According to PBEsol, triclinic Pt14BiSi20 (#1) (distant dopant pair) has a density of states within about 0.4 eV of the Fermi energy of 0.278 states/eV per atom.

According to r²SCAN, Ge_As in tetragonal InGa4P3As2 (#119) (1-in-6 replacement) has an a of 3.949 angstrom, a c-axis length of 28.54 angstrom, an average distance from the dopant site to its 4 nearest neighbors of 2.501 angstrom and a ΔV/V (per-atom volumes) of 0.036 %.

According to r²SCAN, monoclinic Ca2BiF (#14) has a mean atomic volume of 26.3 A^3/atom.

At the PET-OMAD-S (machine-learned potential) level, PdCuAg5Au (Fmm2) shows an alloy formation enthalpy from the I4/mmm parent compounds PdCuAu6 and PdCuAg6 of -9.421 meV atom⁻¹.

According to r²SCAN+SOC, neutral Hf_Sc in hexagonal Sc2HfZn6 (#191) (supercell of 27 atoms) has a density of states within about 0.4 eV of the Fermi energy of 0.606 states/eV per atom.

At the r²SCAN level, Sc2ZnO4 (R3m) shows a calculated widest band gap in the vicinity of the Fermi level of 4.078 eV and a calculated energy gap between occupied and unoccupied states of 4.078 eV.

According to PBEsol, a (001) film of RuIr3Co (thickness: approx. 10 Å, indexing: ordered cell) has an electron work function of 5.29 eV.

According to r²SCAN, neutral Mg_Se (next to 1 Mg and 3 Sc) in rhombohedral MgYSc4Se8 (#160) (supercell of 28 atoms) has a density of states within about 0.4 eV of the Fermi energy of 0.609 states/eV per atom.

At the r²SCAN level, neutral V_La (next to 4 Bi and 8 La) in tetragonal La6SnBi (#123) (supercell of 32 atoms) shows a density of states within about 0.4 eV of the Fermi energy of 1.213 states/eV per atom.

At the r²SCAN+rVV10 level, the (10-10) surface of Ti3Ir2NiGa3 (P-62m) (12.3 Å film) shows a density of states within about 0.2 eV of the Fermi energy of 0.641 states/eV per atom.

At the mBEEF level, Hf6In2N (P-3m1) shows a density of states within about 0.4 eV of the Fermi energy of 0.816 states/eV per atom.

According to MS0, Rh_In in B2 PdIn (Rh doping level: 25%) has a density of states within about 0.4 eV of the Fermi energy of 0.627 states/eV per atom.

According to PBEsol, tetragonal Ba2MnZn2As2O2 (#139) has an a of 4.170 angstrom and a c-axis length of 19.09 angstrom. Experiment gives it a = 4.234 Å.

At the HSEsol level, F_O (next to 2 Ir and 1 W) in orthorhombic IrWO5 (#38) (1-in-20 replacement) shows a density of states within about 0.4 eV of the Fermi energy of 0.167 states/eV per atom.

At the HISS level, a (1 1 0)-oriented orthorhombic Sc2Ag3Ga2 surface (#65) (film thickness 12.0 Å) (remark: doubtful: it includes the strain energy of another functional's geometry) shows a surface formation energy of 1.16 J/m2.

According to HISS, Si substituting for Ti (11-fold site) in Ti2Sn (P63/mmc) (1 in 24) has a density of states within about 0.4 eV of the Fermi energy of 0.424 states/eV per atom.

At the DD-r²SCANH level, neutral H_i in trigonal Cs3H2Br (#164) (supercell of 24 atoms) shows a calculated widest band gap in the vicinity of the Fermi level of 2.737 eV, a calculated energy gap between occupied and unoccupied states of 2.358 eV, a M_tot per cell of 1 Bohr magnetons and a largest on-site spin moment of 0.034 Bohr magnetons.

At the vdW-DF-C09 level, Zn substituting for In (6-fold site) in Ba2In2O5 (Ima2) (1 in 8) (remark: doubtful: the moment doesn't fit the electron count, so bands are partly filled on this k-mesh) shows a M_tot per cell of 0.667 Bohr magnetons and a largest on-site spin moment of 0.092 Bohr magnetons.

According to PBEsol, a (1 0 0)-oriented tetragonal KMnSb surface (#129) (film thickness 6.8 Å) (remark: not the ground state) has an average nearest-neighbor distance of 2.825 angstrom, a film thickness t from the outermost nuclear positions of 5.257 angstrom and a minimum interatomic distance of 2.574 angstrom.

At the PBEsol level, C_N (site 4 of 7) in rhombohedral Hf4Zr2TiN7 (#160) (C doping level: 14.3%) shows a density of states within about 0.4 eV of the Fermi energy of 0.305 states/eV per atom.

According to HSE12s, a (11-20)-oriented hexagonal Sc4SnBiN2 surface (#187) (film thickness 8.3 Å) has a density of states within about 0.2 eV of the Fermi energy of 0.576 states/eV per atom.

According to HSE06, the (100) surface of In2Se5 (I4/m) (10.9 Å film) has a calculated VBM–CBM gap of 2.17 eV.

At the r²SCAN level, a (1 1 0)-oriented tetragonal WFePt2 surface (#123) (film thickness 3.8 Å) (remark: doubtful) shows a spin polarization near the Fermi level of -23.53 %.

According to rev-vdW-DF2, orthorhombic Hf4Fe4Ir2Rh2AlIn3 (#42) (remark: doubtful: it includes the strain energy of another functional's geometry) has an alloy formation enthalpy from the P-4m2 parent compounds Hf2Fe2IrRhAl2 and Hf2Fe2IrRhIn2 of 1.680 meV atom⁻¹.

At the r²SCAN level, N substituting for O (site 3 of 4) in SrLaTi2O6 (Pmn21) (1 in 24) shows an a of 7.794 angstrom, a lattice parameter b of 5.555 angstrom, a c-axis length of 5.567 angstrom, an average distance from the dopant site to its 2 nearest neighbors of 1.919 angstrom and a ΔV/V (per-atom volumes) of -0.076 %.

At the rVV10 level, Sb substituting for Mo (site 2 of 2) in WTiMo2S8 (Pmm2) (1 in 4) shows a substitutional energy of 3.88 eV.

According to HSE06, a (1 0 0)-oriented tetragonal anhydrous magnesium sulfate surface (#82) (film thickness 10.4 Å) has an average nearest-neighbor distance of 1.536 angstrom, a film thickness t from the outermost nuclear positions of 9.349 angstrom and a minimum interatomic distance of 1.410 angstrom.

At the HSE06 level, C_P in monoclinic Ba2ScP2 (#15) (1-in-12 replacement) shows a density of states within about 0.4 eV of the Fermi energy of 0.492 states/eV per atom.

At the PBEsol+DMFT level, the (0001) surface of Co (P6/mmm) (8.8 Å film) shows a calculated VBM–CBM gap of 0.00 eV. In the lab, bulk Co (P63/mmc) shows a band gap of 0 eV (a metal, no gap).

According to r²SCAN+rVV10, neutral Ga_i in tetragonal AuGa2Se4 (#111) (relative to the pure elements, supercell of 28 atoms) has a ΔEf of -1.88 eV.

According to N12, monoclinic VIr2Te3Se3 (#8) (remark: doubtful: it includes the strain energy of another functional's geometry) has a formation enthalpy of -0.27 eV/atom.

At the vdW-DF2 level, Hg substituting for Ga (11-fold site) in Co2Ga3 (P-3m1) (5.56% Hg) shows a density of states within about 0.4 eV of the Fermi energy of 0.806 states/eV per atom.